First-principles data

formula, space group, case, theory, remark, result, expt.
BaO3Tl, Pm-3m, -, r2SCAN, -, lattice constant a 4.294 Å; density 8.174 g/cm³; mean distance to the nearest neighbour 2.325 Å, -
barium zirconium selenide, I4/mcm, -, r2SCAN, -, lattice constant a 7.269 Å; lattice constant c 10.78 Å; density 5.431 g/cm³; mean distance to the nearest neighbour 2.791 Å, -
C15H10O2, P-1, at 0.5 GPa, r²SCAN+D3(BJ), -, lattice constant a 3.682 Å; lattice constant b 9.210 Å; lattice constant c 14.65 Å; density 1.533 g/cm³; mean distance to the nearest neighbour 1.147 Å; shortest distance from O to its first shell of neighbours 1.015 Å, "C15H10O2 (P-1): a = 3.89, b = 9.384, c = 14.852 Å (single crystal, 296 K, single-crystal X-ray diffraction, on the paper's own axes)"
C6H16Cu2N2O12, P-1, at 0.5 GPa, r²SCAN+D3(BJ), doubtful: two programs disagree under rVV10, lattice constant a 6.670 Å; lattice constant c 7.764 Å, -
PSeSiTeY4, P2/m, -, r2SCAN, -, lattice constant a 7.158 Å; lattice constant b 4.128 Å; lattice constant c 7.297 Å; density 5.062 g/cm³; mean distance to the nearest neighbour 2.876 Å, -
Au2In3Sb2, Fmm2, -, PBEsol, -, lattice constant a 4.459 Å; lattice constant b 4.943 Å; lattice constant c 29.01 Å; density 10.20 g/cm³; mean distance to the nearest neighbour 2.926 Å; shortest distance from Au to its first shell of neighbours 2.857 Å, -
C40 tungsten disilicide, -, -0.8% [1-100] uniaxial strain, r2SCAN, -, lattice constant a 4.555 Å; lattice constant c 6.628 Å; density 9.998 g/cm³; mean distance to the nearest neighbour 2.565 Å; shortest distance from W to its first shell of neighbours 2.576 Å; longest distance from W to its first shell of neighbours 2.666 Å, "unstrained WSi2 (CrSi2 type (C40), P6222): density 10.12 g/cm³ (X-ray density); unstrained WSi2 (hexagonal C40, P6222): a = 4.61, c = 6.415 Å"
C2N3Ta2W3, Amm2, -, r2SCAN, -, lattice constant a 2.853 Å; lattice constant b 2.926 Å; lattice constant c 25.34 Å; density 15.38 g/cm³; mean distance to the nearest neighbour 2.199 Å; shortest distance from N to its first shell of neighbours 2.187 Å, -
Al6Si5, R-3c, +2% [0001] uniaxial strain, HSE06, -, lattice constant a 11.22 Å; lattice constant c 11.69 Å; density 2.364 g/cm³; mean distance to the nearest neighbour 2.466 Å; shortest distance from Si to its first shell of neighbours 2.384 Å; longest distance from Si to its first shell of neighbours 2.609 Å, -
Ga2VZn, I-4m2, -, r2SCAN, -, lattice constant a 3.643 Å; lattice constant c 8.596 Å; density 7.447 g/cm³; mean distance to the nearest neighbour 2.576 Å; shortest distance from Zn to its first shell of neighbours 2.576 Å; longest distance from Zn to its first shell of neighbours 2.817 Å, -
Cu4SiGeS6, P1, -, r2SCAN, -, lattice constant a 6.365 Å; lattice constant b 6.369 Å; lattice constant c 6.411 Å; density 4.242 g/cm³; mean distance to the nearest neighbour 2.200 Å, -
vanadium diselenide, P-3m1, FM ordering, rev-vdW-DF2, -, lattice constant a 3.326 Å; lattice constant c 6.152 Å; density 5.885 g/cm³; mean distance to the nearest neighbour 2.482 Å, "VSe2 (1T, P-3m1): a = 3.35, c = 6.1 Å"
ordered Ta0.5Nb0.5N, Pmm2, "Pmm2 chemical order, 33% hetero-pairs", r2SCAN, -, lattice constant a 2.912 Å; lattice constant b 9.034 Å; lattice constant c 10.44 Å; density 10.95 g/cm³; mean distance to the nearest neighbour 2.082 Å, -
silicon diselenide, P-3m1, -, HSE06+D3, -, lattice constant a 3.458 Å; lattice constant c 6.253 Å; density 4.770 g/cm³; mean distance to the nearest neighbour 2.444 Å; shortest distance from Se to its first shell of neighbours 2.444 Å; longest distance from Se to its first shell of neighbours 2.444 Å, SiSe2 (Ibam): density 3.65 g/cm³
HfO2, Pca21, -, HSE06, -, lattice constant a 5.245 Å; lattice constant b 5.034 Å; lattice constant c 5.061 Å; density 10.46 g/cm³; mean distance to the nearest neighbour 2.062 Å; shortest distance from O to its first shell of neighbours 2.035 Å, HfO2 (phase not stated): density 10.2 g/cm³
Au3Ni3Sn2, Pm, "biaxial ε∥ = -0.8%, (001) plane", r2SCAN, -, lattice constant a 5.483 Å; lattice constant b 4.184 Å; lattice constant c 5.629 Å; density 13.28 g/cm³; mean distance to the nearest neighbour 2.613 Å; shortest distance from Sn to its first shell of neighbours 2.554 Å, -